With DFT-PBEsol, we obtain for TaWCo6 (P4/mmm, tetragonal) a minimum optical phonon frequency ω_min at the Γ point (imaginary modes negative) of 129.3 cm⁻¹.

With DFT-r2SCAN, we obtain for monoclinic barium bismuthate (C2/m, monoclinic) (biaxial ε∥ = -2.4%, (010) plane) a cell parameter a of 10.39 Å, a lattice constant b of 6.278 Å, a lattice constant c of 6.065 Å, a density of 8.111 g/cc, an average nearest-neighbor distance of 2.229 Å and a shortest bond length from O to its first coordination sphere of 2.093 Å. Measurements on BaBiO3 (perovskite, C2/m) find a = 4.354 Å (pseudo-cubic cell parameter of monoclinic crystal, powder x-ray diffraction, on the paper's own axes). Measurements on unstrained BaBiO3 (orthorhombic) find a density of 7.88 g/cm³.

Calculations on Ir3Co (Cmmm) (+2.25% biaxial strain in the (001) plane) with DFT-PBEsol yield a computed Eg of 0.00 eV.

With DFT-PBEsol, we obtain for TaRuAgCo (Pmmm, orthorhombic) a density of 13.23 g/cc, an average nearest-neighbor distance of 2.639 Å, a cell parameter a of 3.557 Å, a lattice constant b of 3.899 Å, a lattice constant c of 4.061 Å and a ⟨dNN⟩ (Ag site, 12-fold coordination) of 2.718 Å.

Calculations on Sr2AlSbO6 (Fm-3m) (+1.5% uniaxial strain along [110]) with PBE+D4 yield a V/N of 12.3 Å^3/atom.

With DFT (LDA), we obtain for BaCu3Ga4 (P4/mmm, tetragonal) (biaxial ε∥ = +1.5%, (001) plane) a computed Eg of 0.00 eV.

Calculations on BeZnSe2 (R3m) with DFT-PBE yield a formation energy of -0.71 eV per atom.

With HSE06@PBE, we obtain for ordered AlAs0.5P0.5 (P-4m2, tetragonal) a computed Eg of 1.92 eV.

With DFT-PBEsol, we obtain for CuGaSSe (Cc, monoclinic) (at 4 GPa) a V/N of 18.9 Å^3/atom.

With DFT-PBEsol, we obtain for Cr3Pt (P63/mmc, hexagonal) a V/N of 12.3 Å^3/atom. When Cr3Pt (Pm-3n) is measured, the volume is 13.03 Å³/atom (diffraction).

Calculations on Ag3Cu3Sn2 (Amm2, orthorhombic) (biaxial ε∥ = +0.8%, (001) plane) with DFT-PBEsol yield a V/N of 16.3 Å^3/atom.

With DFT-PBE, we obtain for rutile hafnia (biaxial ε∥ = +1%, (001) plane) a strain component in the direction normal to (001) of -0.594 %.